Calculated properties

LDA predicts that NaAlSi (P4/nmm) (-0.75% uniaxial strain along [001]) has a calculated VBM–CBM gap of 0.0 eV. When unstrained NaAlSi (P4/nmm) is measured, the band gap is 0 eV (a metal, no gap).
PBE predicts that a 2D form of Pb₂NBr has an ionisation energy of 5.7 eV.
vdW-DF-C09 gives silver ferrite (AgFeO₂) (Cmcm) (+3% uniaxial strain along [100], other dimensions held) a calculated VBM–CBM gap of 0.0 eV. As measured, unstrained AgFeO2 (3-layer polytype, R-3m) has an optical gap of 1.82 eV (powder, diffuse reflectance).
r²SCAN gives LiCoF₄ (P2₁/c) a highest spin moment of any atom of 3.210 μ_B. In the lab, it shows an ordered moment of 3.62 μB (for Co, 2 K, neutron powder diffraction).
PBEsol gives high-temperature tetragonal niobium oxyphosphate a formation enthalpy of -2.6 eV atom⁻¹.
HSE06@PBE gives α-cadmium sulfate (Pmn2₁) a calculated smallest valence-to-conduction band gap at the same k-point of 5.097 eV.
PW91 predicts that BaCaTi₂O₆ (P4mm) (remark: doubtful: it includes the strain energy of another functional's geometry) has a formation enthalpy of -3.1 eV atom⁻¹.
PET-MAD-S 1.6 (machine-learned potential) predicts that ScCu₂ (I4/mmm) (-0.8% biaxial strain in the (001) plane) has a volume per atom of 15 Å³ per atom.
PBEsol predicts that HfCrN₂ (P3̄m1) has a total magnetic moment per atom of 0.6 μB/atom.
PBE predicts that LiAg2Pb (Fm-3m) (on the lattice of LiAg2Sn) has a ⟨dNN⟩ of 2.894 Å and an avg. NN distance at the Pb site (8 neighbors) of 2.894 Å.
PBEsol predicts that NbAl (Cmmm) has a polycrystalline shear wave velocity of 3.507 km/s and a Debye temperature ΘD from the average sound velocity of 458.7 K.
rev-vdW-DF2 gives wurtzite BP (P63mc) a volume per atom of 12 Å³ per atom. In the lab, BP (F-43m) shows a volume of 11.77 Å³/atom (diffraction).
PBE predicts that TiNbCN (R3m) has a formation enthalpy of -1.1 eV atom⁻¹.
PBEsol gives CsLiAu2Cl6 (I-4m2) (at 1.5 GPa) a volume per atom of 26 Å³ per atom.
PBE predicts that FeCoPtNi (Pmmm) (at 1.5 GPa) has a volume per atom of 12 Å³ per atom.
LDA gives Pb₂Si₃C₃Sn₂ (R3m) a volume per atom of 18 Å³ per atom.
revPBE predicts that CuAu-I ordered InGaAs2 (P-4m2) (+1.5% biaxial strain in the (001) plane) has a frequency of the lowest Γ-point optical mode (negative values denote imaginary frequencies) of 61.80 cm^-1.
PBE gives PdNiGe2 (Pmn21) (+2.4% biaxial strain in the (001) plane) a volume per atom of 16 Å³ per atom.
PBEsol predicts that Li8PtO6 (R-3) has a volume per atom of 8 Å³ per atom.
PBE predicts that SrCd₂As₂ (P3̄m1) (on the lattice of SrCd2P2) (remark: without LO-TO splitting) has a highest optical phonon frequency at Γ of 181 cm^-1.
rev-vdW-DF2 predicts that Ba₂ZrTiO₆ (P4/mmm) (+1.2% uniaxial strain along [110]) has a calculated VBM–CBM gap of 1.8 eV. In experiments on unstrained Ba2ZrTiO6 (alloy, Pm-3m), the band gap is 3.3 eV (diffuse reflectance).
PW91 predicts that zinc arsenide (Zn₃As₂) (Pn3̄m) (at 6 GPa) (remark: doubtful) has a density of electronic states g(E) within roughly 0.2 eV on either side of the Fermi level of 0.149 states/eV per atom.
PBE gives CuMnSb (I4̄m2) (-2% uniaxial strain along [001]) a density of electronic states g(E) within roughly 0.4 eV on either side of the Fermi level of 0.392 states/eV per atom and a highest spin moment of any atom of 3.721 μ_B. Measurements on unstrained CuMnSb (cubic, F-43m) find an ordered moment of 3.9 μB (for Mn, 4.2 K).
r²SCAN gives Pt₂Cu₃Al₅ (P4/mmm) (remark: without LO-TO splitting) a highest optical phonon frequency at Γ of 368 cm^-1.